When MgLaScO$_4$ (I4mm) (external pressure of 8 GPa) is calculated with HSE06, the theoretical VBM–CBM gap is 4.2 eV.
When ScIn2GaN4 (Cm) (at 7.5 GPa) is calculated with PBEsol, the theoretical VBM–CBM gap is 1.1 eV.
When LaIn$_2$N$_3$ (P-3m1) (P3m1 ordering, 17% unlike pairs) is calculated with HSE06@PBE, the theoretical VBM–CBM gap is 0.9 eV.
We ran r2SCAN on zinc germanium arsenide (ZnGeAs$_2$) (P-4m2) and found that its theoretical VBM–CBM gap is 0.0 eV. In the lab, ZnGeAs2 (I-42d) shows a band gap of 1.15 eV.
When Zr3Al3C5 (P63/mmc) is calculated with PW91, the theoretical VBM–CBM gap is 0.0 eV. When it is measured, the band gap is 0 eV (metallic, no gap).
We ran optB88-vdW on Mn3Ni3AsP2 (P-62m) (remark: not the ground state) and found that its theoretical VBM–CBM gap is 0.0 eV.
We ran PBE on Ga$_4$TeSe$_3$ (P3m1) (external pressure of 4 GPa) and found that its theoretical VBM–CBM gap is 0.3 eV.
We ran HSE06 on cubic perovskite strontium hafnate and found that its theoretical VBM–CBM gap is 5.3 eV. In the lab, it shows a band gap of 6.1 eV (cubic perovskite).
When L12 Pt3Ga (Pm-3m) (+1.5% uniaxial strain along [111]) is calculated with PBEsol, the theoretical VBM–CBM gap is 0.0 eV.
We ran PBEsol on Cs$_2$CuYCl$_6$ (Fm-3m) and found that its theoretical VBM–CBM gap is 2.6 eV.
When CuSn3O4 (P4/mmm) is calculated with PBE, the theoretical VBM–CBM gap is 0.0 eV.
We ran LDA on EuScAl$_8$ (C2/m) (-2.25% [010] uniaxial strain, lateral dimensions fixed) and found that its theoretical VBM–CBM gap is 0.0 eV.
We ran LDA on ZrTi$_2$N$_3$ (C2/m) (+2.4% biaxial strain in (010), no Poisson relaxation) and found that its theoretical VBM–CBM gap is 0.0 eV.
We ran r2SCAN on TlAg$_3$Se$_2$ (C2/m) ((001)-plane biaxial strain: -0.8%) and found that its theoretical VBM–CBM gap is 0.6 eV.
We ran HSE06@PBE on Ge$_3$SiO$_8$ (R-3) ((0001)-plane biaxial strain: -1.2%) and found that its theoretical VBM–CBM gap is 3.6 eV.
We ran r2SCANh on Cd$_5$S$_2$Se$_2$Te (I-4m2) and found that its theoretical VBM–CBM gap is 1.5 eV.
We ran PBEsol on MgCu$_2$GeTe$_4$ (I-4) and found that its theoretical VBM–CBM gap is 0.0 eV.
When rutile ZnF2 (P42/mnm) (+2.4% biaxial strain in the (001) plane) is calculated with PBEsol, the theoretical VBM–CBM gap is 3.4 eV. In experiments on unstrained ZnF2 (P42/mnm), the band gap is 7.0 eV.
We ran PBE on ScHf4N5 (I4/m) (-2% uniaxial strain along [110]) and found that its theoretical VBM–CBM gap is 0.0 eV.
When a nanosheet of TaSn$_3$Se$_8$ (isotropic in-plane strain of +3%) is calculated with r2SCAN+rVV10, the theoretical VBM–CBM gap is 0.0 eV.
We ran PBEsol on Sc2AlN3 (P-3m1) (P-3m1 order with 17% unlike pairs) (remark: doubtful: the gap is so narrow that the bands may be crossed or inverted) and found that its theoretical VBM–CBM gap is 0.1 eV.
When In$_6$P$_5$N (P31m) (at the lattice parameters of In$_6$As$_5$N) is calculated with LDA, the theoretical VBM–CBM gap is 0.0 eV.
We ran r2SCAN on zinc-blende cadmium telluride (F-43m) (at the lattice parameters of HgTe) and found that its theoretical VBM–CBM gap is 1.1 eV. In the lab, unstrained CdTe (zinc blende, F-43m) shows a band gap of 1.5 eV.
We ran HSEsol on Pb5SeTe4 (I4/mmm) and found that its theoretical VBM–CBM gap is 0.9 eV.
When chalcopyrite MgSiN2 (I-42d) is calculated with HSE06@PBE, the theoretical VBM–CBM gap is 4.8 eV. In experiments on MgSiN2 (Pna21), the band gap is 5.6 eV (X-ray emission and absorption).
When CdSnSi$_2$O$_7$ (C2) ((001)-plane biaxial strain: +0.75%) is calculated with PBE0@PBE, the theoretical VBM–CBM gap is 5.0 eV.
When CuAlSb$_2$P$_2$ (C2) is calculated with r2SCAN, the theoretical VBM–CBM gap is 0.3 eV.
When InGaPAs (P3m1) is calculated with PBEsol, the theoretical VBM–CBM gap is 0.3 eV.
We ran PBEsol on Ba$_2$BiTaO$_6$ (P2$_1$/c) (at the lattice parameters of Sr$_2$BiTaO$_6$) and found that its theoretical VBM–CBM gap is 0.0 eV. Measurements on Ba2BiTaO6 (R-3) find a band gap of 3.2 eV (film, 40 nm, optical absorption).
When SnGeTe$_2$ (Cm) ((100)-plane biaxial strain: -1.5%) is calculated with GW (G0W0@PBE), the theoretical VBM–CBM gap is 0.2 eV.
We ran LDA on Hf$_3$S$_4$Se$_2$ (P-3m1) (shear strain of +1.5% between the [0001] and [1-100] directions) (remark: doubtful: the gap is so narrow that the bands may be crossed or inverted) and found that its theoretical VBM–CBM gap is 0.0 eV.
We ran LAK on MgZnO2 (Pmn21) (-3% uniaxial strain along [010]) and found that its theoretical VBM–CBM gap is 2.5 eV. When Mg0.5Zn0.5O (alloy) is measured, the band gap is 4.5 eV (film).